Computed values

DFT-LDA predicts that CoAl [Pm-3m] (on the lattice of CoSi) has a near-Fermi-level density of states (DOS, window half-width ≈ 0.2 eV) of 0.416 states/eV per atom, an avg. Fermi velocity vF of 3.426 10⁵ m/s and a maximum site-projected spin moment of 0.000 μB.
HSE06@PBE predicts that Zn3CdMg2O6 [Cm] (-1.5% axial strain in the [001] direction) has a calculated band gap of 2.83 eV.
GGA-PBEsol gives AlIn2ScO6 [P-6m2] (remark: doubtful) a hole eff. mass (directional harmonic avg.) of 2.400 mₑ.
GGA-PBE gives Al2CuNi [P4/mmm] ((001)-plane biaxial strain: -1%) a lowest zone-centre optic mode frequency (negative when imaginary) of 145.4 cm-1.
AM05 predicts that Na3Li2Cl5 [C2/m] has a conduction-band effective mass of 0.41 mₑ.
MS2 predicts that Pb2SeTe [Pm] (+3% biaxial strain in the (010) plane) (remark: doubtful) has an energy relative to the unstrained structure of 12.57 meV per atom.
HSE03 predicts that a two-dimensional crystal of SnHf3SSe7 has a calculated band gap of 0.69 eV.
GGA-PBEsol predicts that W3Mo2N5 [P-6m2] has a near-Fermi-level density of states (DOS, window half-width ≈ 0.2 eV) of 0.550 states/eV per atom.
SevenNet-0 (machine-learned potential) predicts that NbFePb2O6 [P4/mmm] (-1% axial strain in the [001] direction) (remark: not the ground state) has a cell volume per atom of 13.3 A^3/atom.
HSE06@PBE gives InGaS2 [P-6m2] a calculated minimum vertical band gap of 1.776 eV.
r²SCAN gives CoPdCaAs2 [P-4m2] (remark: doubtful: it includes the strain energy of another functional's geometry) a formation energy per atom of -0.66 eV atom⁻¹.
r²SCAN gives zinc-blende aluminum arsenide a cell volume per atom of 22.9 A^3/atom. In the lab, it shows a volume of 22.67 Å³/atom (diffraction).